DFT results

compound; space group; system; theory; theoretical bandgap [eV]; lab value
TiZrBa2O6; No. 225; -; rSCAN; 2.90; TiZrBa2O6 (alloy, Pm-3m): band gap = 3.3 eV (diffuse reflectance)
ZnHgSeTe; No. 156; -; DFT-r2SCAN; 0.00; -
4H-silicon carbide(10-10) surface; -; 5.3 Å film, hydrogen-capped; HSE06@PBE; 4.21; bulk SiC (4H, P63mc): band gap = 3.26 eV (300 K)
CoFeP2S6; No. 5; 2D slab, 2 layers; DFT (LDA); 0.00; -
iron selenide (FeSe); -; (10-10) surface slab, about 10 Å thick; DFT-PBEsol; 0.00; -
Pd4Si3Ge; No. 146; -; revPBE; 0.00; -
Bi2MgO6(100) surface; No. 136; 7.3 Å film; r2SCAN0; 2.96; Bi2MgO6 (P42/mnm): band gap = 1.8 eV (approximate, n-type conducting)
lutetium fluoride (LuF3); No. 164; -; DFT-PBE; 6.86; -
Bi2Sb3AsSe2Te7; -; 2D slab; DFT-PBE; 0.45; -
2H-copper scandium oxide(11-20) surface; -; 6.4 Å film; DFT-PBE; 2.41; bulk CuScO2 (phase not stated): optical gap = 3.3 eV
MoWS4; No. 8; -; HSE06@PBE; 1.31; MoWS4 (alloy, P63/mmc): band gap = 1.4 eV (photoluminescence at ambient conditions)
Si3As4; P-43m; -; PBE+D3(BJ); 0.32; -
α-zinc chloride(110) surface; -; 9.7 Å film; DFT-PBEsol; 3.73; -
IrCS4(010) surface; No. 14; 8.5 Å film; DFT-PBEsol; 0.00; -
PdPBr; No. 19; -; DFT-PBE; 0.15; -
ZnGePAs(11-20) surface; No. 160; 4.0 Å film; DFT-PBE; 1.17; -
Li2BiAsO6; R3; -; B3LYP; 3.22; -
alpha-germanium telluride; No. 160; -; DFT-PBE; 0.55; optical gap = 0.5 eV
rutile germanium dioxide(110) surface; No. 136; 9.4 Å film; HSE06@PBE; 2.90; bulk GeO2 (rutile, P42/mnm): band gap = 4.68 eV
BiSbS3; P21/m; -; DFT (LDA); 0.36; -
SnTiS4; No. 10; 2D slab, 2 layers; WC; 0.00; -
hexagonal Na3Bi; P63/mmc; (0001) surface, 4.8 Å film; DFT (LDA); 0.23; Na3Bi (bilayer (two triple layers), (001) oriented, P63/mmc): band gap = 0.41 eV (few layers, film, 2 layers, 5 K, scanning tunnelling spectroscopy)
Hf2S2TeSe; P-1; -; SCAN; 0.55; -
HfCoGa; P-62m; -; DFT-PBEsol; 0.00; -
cesium scandium molybdate (CsScMo2O8); No. 164; -; DFT-HSE06; 5.11; -
antifluorite potassium telluride(111) surface; -; 19.0 Å film; HSE06@PBE; 2.75; -
Mg3Cd3S4Se2; No. 156; -; DFT-PBEsol; 1.64; -
zirconia (ZrO2); No. 62; -; BLYP; 4.38; ZrO2 (P21/c): band gap = 5.3 eV
Sn2W; No. 180; -; DFT-r2SCAN; 0.19; -
As2Se3; C2/m; sheet, 1 layer; HSE06@PBE; 1.24; bulk As2Se3 (amorphous): optical gap = 1.76 eV (300 K, liquid quenched)
germanium monosulfide (GeS); No. 160; 2D slab, 3 layers; PBE0@PBE; 1.95; GeS (Pnma): band gap = 1.6 eV (nanostructure, 60 layers, absorption edge)
Ta2SSe3; No. 6; 2D slab, 2 layers; SCAN; 0.00; -